| Formula | Symmetry | Theory | V/N [Å^3/atom] | expt. |
|---|---|---|---|---|
| orthorhombic HoFeO3 | - | r2SCAN+D3 | 11.0 | volume 11.22 Å³/atom (diffraction) |
| InPS4 | I-4 | PBEsol | 23.9 | volume 23.87 Å³/atom (diffraction) |
| B3 Cr5 | I4/mcm, #140 | RPBE | 9.3 | volume 9.91 Å³/atom (diffraction) |
| rutile MgF2 | - | vdW-DF3-opt2 | 11.1 | volume 10.87 Å³/atom (diffraction) |
| O6 Sb2 Zn1 | P42/mnm, #136 | optB88-vdW | 11.7 | volume 11.19 Å³/atom (diffraction) |
| Ba2YCu3O7 | Pmmm | revTPSS | 13.2 | volume 13.25 Å³/atom (diffraction) |
| orthorhombic PdS2 | Pbca, #61 | PBEsol | 18.9 | volume 18.99 Å³/atom (diffraction) |
| Rh3 Th7 | P63mc, #186 | PET-MAD (a learned potential that was trained on r2SCAN), at its own relaxed structure and not DFT's | 27.1 | volume 27.40 Å³/atom (diffraction) |
| h-YMnO3 | P63cm, #185 | BLYP | 12.9 | volume 12.41 Å³/atom (293 K, diffraction) |
| O7 Ti2 Yb2 | Fd-3m, #227 | PBE0 | 11.4 | volume 11.48 Å³/atom (293 K, diffraction) |
| chalcopyrite CuAlSe2 | I-42d | r2SCAN0 | 21.6 | volume 21.54 Å³/atom (diffraction) |
| Al1 C3 Ta4 | P63/mmc, #194 | revPBE | 13.0 | volume 12.64 Å³/atom (293 K, diffraction) |
| thortveitite-type Mn2P2O7 | - | PBE0 | 11.6 | volume 11.45 Å³/atom (diffraction) |
| post-perovskite CaPtO3 | - | LAK | 11.7 | volume 11.40 Å³/atom (diffraction) |
| Pd3Pb | Pm-3m | HSE06+D3 | 15.9 | volume 16.16 Å³/atom (diffraction) |
| YAB (YAl3(BO3)4) | R32 | MS2 | 9.0 | volume 9.02 Å³/atom (diffraction) |